Calculated properties

crystal & symmetry & system & functional & remark & result & experiment \\
\hline
Ca3YPt4 & I4/mmm & -1.5% uniaxial strain along [001] & r2SCAN meta-GGA & - & V/N 21 Å^3/atom & - \\
Hf$_{2}$CSb & P6$_{3}$/mmc & - & optPBE-vdW & - & DOS near E$_{F}$ (about ±0.2 eV) 0.476 states/eV per atom & - \\
CeCoSb$_{2}$ & P4/nmm & (110) in-plane biaxial strain of -0.8% & DFT (PBEsol) & - & V/N 22 Å^3/atom & - \\
Al$_{2}$InGa$_{5}$As$_{7}$Sb & Pm & uniaxially strained by +1% along [001], zero transverse strain & HSEsol & doubtful: the result may owe much to the strain of another method's geometry & calculated direct band gap 0.201 eV & - \\
KInP$_{2}$S$_{7}$ & C2 & at 1 GPa & HSE06 hybrid DFT & - & V/N 25 Å^3/atom & KInP2S7 (C2) at ambient pressure: volume 24.74 Å³/atom (diffraction) \\
In2Al4As5P & P3m1 & - & PET-MAD-S 1.6 (machine-learned potential) & - & frequency of the lowest Γ-point optical mode (negative values denote imaginary frequencies) 34.57 1/cm & - \\
ZrCo$_{5}$ & F$\bar{4}$3m & uniaxially strained by -3.6% along [111], zero transverse strain & PBEsol+DMFT & - & highest long-lived on-site d-electron moment in the paramagnetic (PM) phase 1.307 Bohr magnetons; highest instantaneous on-site magnetic moment of the d electrons 1.742 Bohr magnetons; ratio of the quasiparticle effective mass to the band mass 2.560 & - \\
CdMg$_{5}$Se$_{6}$ & P3m1 & - & DFT (PBEsol) & - & bulk modulus B$_{0}$ 49 GPa & - \\
Yb$_{6}$O$_{6}$SeS$_{2}$ & P$\bar{3}$1m & - & DFT (PBEsol) & 4f levels left out & G$_{H}$ 76.09 GPa; VRH Young's modulus 192.7 GPa; elastic stiffness constant C$_{11}$ 231.4 GPa; elastic stiffness constant C$_{12}$ 101.6 GPa; elastic stiffness constant C$_{13}$ 84.49 GPa & - \\
CrPt$_{4}$RhP & P4/mmm & - & r2SCAN meta-GGA & - & total magnetic moment per atom 0.4 μB/atom & - \\
AgZn$_{5}$ & I4/mcm & - & r2SCAN meta-GGA & - & V/N 16 Å^3/atom & - \\
LiNCO & R$\bar{3}$ & - & r²SCAN+D3(BJ) & - & V/N 13 Å^3/atom & - \\